{"compound": "TlF", "space_group": "No. 225", "method": "optB86b-vdW", "calculated lowest direct bandgap [eV]": 2.09}
{"compound": "Ca3GeSe4", "space_group": "No. 166", "method": "HSE06", "calculated lowest direct bandgap [eV]": 2.27}
{"compound": "Sr3PbSeS3", "space_group": "No. 123", "method": "HSE06", "calculated lowest direct bandgap [eV]": 1.61}
{"compound": "Tb4Ga2O9", "space_group": "No. 14", "method": "HSE06", "remark": "4f levels left out", "calculated lowest direct bandgap [eV]": 5.08}
{"compound": "Mo2SiSe2S4", "space_group": "No. 14", "method": "HSE06", "calculated lowest direct bandgap [eV]": 2.00}
{"compound": "ZnGa2GeN4", "space_group": "No. 82", "measured": "ZnGa2GeN4 (alloy, P63mc): band gap = 3.02 eV", "method": "HSE06", "calculated lowest direct bandgap [eV]": 2.87, "calculated E_gap with SO coupling [eV]": 2.87}
{"compound": "BeSi2O5", "space_group": "P2/c", "method": "r2SCAN", "calculated lowest direct bandgap [eV]": 6.49}
{"compound": "MgHfV2N4", "space_group": "No. 164", "method": "HSE06", "calculated lowest direct bandgap [eV]": 0.36}